Calculated properties

* AgAlP2S6 (No. 5): HSE06 calculated smallest direct gap 3.17 eV
* Cd2ZnSe3 (No. 44): HSE06 calculated smallest direct gap 1.71 eV; vs experiment: Cd2ZnSe3 (alloy, P63mc): band gap 1.99 eV (295 K, photoluminescence)
* LiCdBO3 (lithium cadmium borate) (No. 174): HSE06 calculated smallest direct gap 4.19 eV
* Ho6WO12 (No. 148): HSE06 (remark: 4f levels left out) calculated smallest direct gap 4.51 eV
* AgPd2Se3 (P-3m1): HSE06 calculated smallest direct gap 0.39 eV, calculated energy gap including spin-orbit interaction 0.17 eV
* paratellurite (tellurium dioxide): HSE06 calculated smallest direct gap 4.21 eV, calculated energy gap including spin-orbit interaction 4.06 eV, density 5.75 g/cm3, E_compound − E_competing phases 17 meV per atom; vs experiment: smallest direct gap 3.79 eV (alpha-TeO2 (paratellurite), powder, diffuse reflectance spectroscopy), band gap 3.58 eV (powder, 295 K, diffuse reflectance), density 5.99 g/cm³ (paratellurite, 298 K)
* Gd2SiO5 (gadolinium oxyorthosilicate) (No. 14): HSE06 calculated smallest direct gap 6.63 eV; vs experiment: band gap 5.95 eV
* NdNbO4 (neodymium niobate) (No. 15): HSE06 (remark: 4f levels left out) calculated smallest direct gap 5.41 eV